DFT results

| formula | symmetry | system | theory | V/N [Å^3/atom] | experiment |
|---|---|---|---|---|---|
| ZrMoN$_2$ | P$\bar{6}$m2, hexagonal | - | PET-OMat-S (machine-learned potential) | 12.9 | - |
| LuNiFeO$_4$ | R3m, rhombohedral | +2.4% biaxial strain in the (0001) plane | PET-OMat-S (machine-learned potential) | 12.6 | - |
| Pb2HfTiO6 | Pmm2 | - | MACE-MPA-0 (machine-learned potential) | 14.0 | - |
| ScBi$_2$FeO$_6$ | R3, rhombohedral | +1% biaxial strain in the (0001) plane | PET-OMat-S (machine-learned potential) | 13.6 | - |
| YbNiSb half-Heusler | - | +2.4% biaxial strain in the (001) plane | SevenNet-l3i5 (machine-learned potential) | 22.3 | unstrained YbNiSb (F-43m): volume 20.23 Å³/atom (diffraction) |
| L21 MnPd$_2$Sb | - | - | rSCAN | 16.7 | volume 16.57 Å³/atom (diffraction) |
| trigonal tellurium | - | - | SevenNet-l3i5 (machine-learned potential) | 35.4 | volume 33.99 Å³/atom (diffraction) |
| TiIr$_2$Al$_3$ | P$\bar{3}$m1, trigonal | - | MACE-MPA-0 (machine-learned potential) | 15.0 | - |
| Li$_2$PdAl | F$\bar{4}$3m, cubic | - | LDA | 13.3 | volume 13.72 Å³/atom (diffraction) |
| monoclinic InGaO$_3$ | C2/m, monoclinic | +4.5% biaxial strain in the (010) plane | PBEsol | 13.2 | unstrained InGaO3 (P63/mmc): volume 11.42 Å³/atom (diffraction) |
| FeVO3 | R3c | +1.5% biaxial strain in the (0001) plane | r²SCAN | 10.1 | - |
| HfTiO4 | I-4m2 | - | PBEsol | 12.6 | - |